Simulation summary

PBEsol run on InGaAl2P4 (space group P-42m) finished: elastic stiffness c13 = 61.21 GPa, elastic stiffness c33 = 116.4 GPa, elastic stiffness c44 = 55.54 GPa, ν_VRH = 0.275, Vickers hardness predicted by an empirical model = 6.469 GPa, polycrystalline longitudinal sound velocity = 6.277 km s⁻¹
PBEsol run on MoAs (space group I41md) finished: elastic stiffness c13 = 151.2 GPa, elastic stiffness c33 = 260.7 GPa, elastic stiffness c44 = 82.51 GPa, ν_VRH = 0.307, polycrystalline longitudinal sound velocity = 6.038 km s⁻¹, transverse elastic wave velocity in the polycrystal = 3.185 km s⁻¹
PBEsol run on PtPb (space group P63/mmc) finished: elastic stiffness c13 = 78.01 GPa, elastic stiffness c33 = 242.6 GPa, elastic stiffness c44 = 40.19 GPa, ν_VRH = 0.358, polycrystalline longitudinal sound velocity = 3.229 km s⁻¹, transverse elastic wave velocity in the polycrystal = 1.518 km s⁻¹
PBEsol run on ordered MoAs0.5P0.5 (space group P-6m2) finished: elastic stiffness c13 = 163.2 GPa, elastic stiffness c33 = 460.1 GPa, elastic stiffness c44 = 173.9 GPa, free-carrier plasma energy averaged over all directions = 5.298 eV, ab-plane unscreened plasma frequency = 4.932 eV, Drude plasma frequency for light polarized along c = 5.964 eV
PBEsol run on GaBPSb (space group P3m1) finished: elastic stiffness c13 = 26.51 GPa, elastic stiffness c33 = 235.3 GPa, elastic stiffness c44 = 47.28 GPa, ν_VRH = 0.213, Vickers hardness predicted by an empirical model = 9.830 GPa, polycrystalline longitudinal sound velocity = 5.915 km s⁻¹
PBEsol run on HfVCSi (space group P4/mmm) finished: elastic stiffness c13 = 54.34 GPa, elastic stiffness c33 = 486.4 GPa, elastic stiffness c44 = 51.37 GPa, ν_VRH = 0.278, polycrystalline longitudinal sound velocity = 5.836 km s⁻¹, transverse elastic wave velocity in the polycrystal = 3.236 km s⁻¹
PBEsol run on InBPSb (space group R3m) finished: elastic stiffness c13 = 36.59 GPa, elastic stiffness c33 = 184.8 GPa, elastic stiffness c44 = 37.20 GPa, ν_VRH = 0.249, Vickers hardness predicted by an empirical model = 7.020 GPa, polycrystalline longitudinal sound velocity = 5.083 km s⁻¹
revPBE run on AuCuSn2 (space group P-3m1) finished: elastic stiffness c13 = 47.71 GPa, elastic stiffness c33 = 127.7 GPa, elastic stiffness c44 = 35.29 GPa, ν_VRH = 0.353, polycrystalline longitudinal sound velocity = 3.271 km s⁻¹, transverse elastic wave velocity in the polycrystal = 1.558 km s⁻¹
PBEsol run on TiHfCN (space group P4/mmm) finished: elastic stiffness c13 = 107.2 GPa, elastic stiffness c33 = 569.1 GPa, elastic stiffness c44 = 173.6 GPa, ν_VRH = 0.206, polycrystalline longitudinal sound velocity = 7.487 km s⁻¹, transverse elastic wave velocity in the polycrystal = 4.557 km s⁻¹; vs observed: TiHfCN (alloy, Fm-3m): Poisson's ratio 0.21 (sound velocity)
PBEsol run on alpha-AlH3 finished: elastic stiffness c13 = 19.25 GPa, elastic stiffness c33 = 123.0 GPa, elastic stiffness c44 = 57.14 GPa, ν_VRH = 0.056, polycrystalline longitudinal sound velocity = 8.045 km s⁻¹, transverse elastic wave velocity in the polycrystal = 5.518 km s⁻¹